First-principles data

Formula & Symmetry & Functional & Remark & Lattice parameter a [Å] & Unit cell dimension c [Å] & Unit-cell angle β [deg] & experiment \\
\hline
CaV2O6 & C2/m & DFT (PBE) & it relaxed far from the starting structure & 10.854 & 7.238 & 100.40 & a = 10.049, b = 3.671, c = 7.033 Å (powder XRD, on the paper's own axes) \\